1. cubic BaSnO3 in Pm-3m: PBE G_VRH 88.59 GPa, aggregate Young's modulus Y (VRH) 217.4 GPa, C11 249.9 GPa, C12 74.40 GPa, C44 89.17 GPa [experiment: shear modulus = 99.9 GPa (cubic, ceramic), Young's modulus = 244 GPa (cubic, ceramic, 298 K, about 95% dense)]
2. Hf3S4Se2, atomically thin sheet: LDA IP 6.14 eV
3. Fe2Co3Pd3 in P4mm: PET-OMat-S (machine-learned potential) C44 104.4 GPa, Voigt-Reuss-Hill Poisson ratio ν_VRH 0.273, aggregate compressional wave velocity V_P 4.833 km/s, isotropic aggregate V_S 2.699 km/s, Debye temperature from elastic constants 381.5 K
4. ordered TaW0.5Mo0.5Al6 in Pmmm: PBEsol cell length a 3.815 Å, unit cell dimension b 7.625 Å, length of lattice vector c 8.377 Å, crystal density 6.579 g/cm3, mean nearest-neighbor separation 2.696 Å, d_min(W–first shell) 2.694 Å
5. LuYAl2O6 in I-42m: PBEsol atomic volume 9.9 A^3/atom
6. CaLu2CrO6 in R-3: PBE net magnetic moment μ 0.20 μB/atom
7. BaCuP in P6_3/mmc: r2SCAN (remark: doubtful: it includes the strain energy of another functional's geometry) enthalpy of formation -0.85 eV atom⁻¹
8. W: PBE density of states N(E) averaged over approximately E_F ± 0.2 eV 0.460 states/eV per atom, mean magnitude of the group velocity on the Fermi surface 8.000 10⁵ m/s, G_VRH 148.7 GPa, aggregate Young's modulus Y (VRH) 383.7 GPa, C11 514.0 GPa, C12 200.1 GPa [experiment: shear modulus = 150 GPa (approximate), Young's modulus = 400 GPa (bcc), C11 = 533 GPa (bcc), C12 = 204.4 GPa (single crystal, 300 K)]
9. La3Ni4Si4 in Immm: PBE atomic volume 18.5 A^3/atom
10. PbAg4Sb2 in R-3m: PBE crystal density 8.866 g/cm3, mean nearest-neighbor separation 2.936 Å, cell length a 4.752 Å, length of lattice vector c 25.34 Å, mean distance d_avg of the 14 nearest atoms from the Pb site 3.606 Å
11. Pb2TaSnO6 in Fm-3m: PBEsol crystal density 9.912 g/cm3, mean nearest-neighbor separation 2.183 Å, cell length a 8.157 Å, mean distance d_avg of the 6 nearest atoms from the Sn site 2.082 Å
12. ordered Sc0.75In0.25N in Cmmm: r²SCAN0 calculated smallest valence-to-conduction band gap at the same k-point 2.869 eV
13. Ca4AsNbS8 in C2/m: PET-MAD-S 1.6 (machine-learned potential) G_VRH 25.70 GPa, aggregate Young's modulus Y (VRH) 67.04 GPa
14. LaMn2Ge2C in P4/mmm: PBEsol net magnetic moment μ 0.19 μB/atom
15. ScAlP2 in P3m1: PBEsol m_h* (harmonic average over directions) 2.230 m_e
16. InAl2N3 in P3m1: mBJ CBM effective mass 0.28 m_e
17. AlBN2 in P-4m2: r²SCAN+D3(BJ) calculated band gap 3.66 eV
18. MgCdZn2O4 in Amm2, +2.4% biaxial strain in the (001) plane, other dimensions held: PBE (remark: without LO-TO splitting) highest optical phonon frequency at Γ 524 1/cm
19. TaMoSeTe3, sheet, +1% uniaxial strain in its plane, at right angles to a shortest lattice vector: r2SCAN density of states N(E) averaged over approximately E_F ± 0.2 eV 0.628 states/eV per atom, energy relative to the unstrained structure 0.839 meV/atom, σ_2D (uniaxial, tensile positive) 0.789 N/m
20. NaAgB2Te4 in I422: PBEsol cell length a 7.691 Å, length of lattice vector c 6.027 Å, crystal density 6.175 g/cm3, mean nearest-neighbor separation 2.461 Å
21. CdHgZnSe3 in P3m1: PBE C44 14.62 GPa, Voigt-Reuss-Hill Poisson ratio ν_VRH 0.342, aggregate compressional wave velocity V_P 3.360 km/s, isotropic aggregate V_S 1.647 km/s, Debye temperature from elastic constants 181.4 K
22. Nb2ZrMoO8 in Pmm2: PET-OMat-S (machine-learned potential) atomic volume 10.8 A^3/atom
23. Bi-I: LDA (remark: doubtful) density of states N(E) averaged over approximately E_F ± 0.4 eV 0.133 states/eV per atom
24. CoWP in Pnma: PET-OMAD-S (machine-learned potential) atomic volume 11.9 A^3/atom
25. Ca2TiTaO6 in P4/mmm: PBEsol atomic volume 12.1 A^3/atom
26. NaAgIBr in R3m: PBEsol m_h* (harmonic average over directions) 0.781 m_e
27. NbAs in I4_1md: rev-vdW-DF2 (remark: without LO-TO splitting) highest optical phonon frequency at Γ 262 1/cm [experiment: highest zone-centre phonon = 268.2 cm⁻¹ (non-centrosymmetric body-centred tetragonal (NbAs type), single crystal, 300 K, polarized micro-Raman)]
28. La2ScAlO6 in I4/m, -0.8% biaxial strain parallel to (001): MACE-MPA-0 (machine-learned potential) atomic volume 12.1 A^3/atom
29. CdO in F-43m, under biaxial strain of +2% in the (110) plane, other dimensions fixed: MACE-MPA-0 (machine-learned potential) energy relative to the unstrained structure 8.030 meV/atom, mean in-plane normal stress in the tension-positive convention 3.627 GPa
30. VZr in Pm-3m: PBEsol (remark: not the ground state) bulk modulus B_0 104 GPa
31. LaPd5 in P6/mmm, lattice parameters set to LaCo5 values: rSCAN density of states N(E) averaged over approximately E_F ± 0.2 eV 0.485 states/eV per atom
32. Ti in Fm-3m: LDA+SOC density of states N(E) averaged over approximately E_F ± 0.2 eV 1.743 states/eV per atom, mean magnitude of the group velocity on the Fermi surface 3.424 10⁵ m/s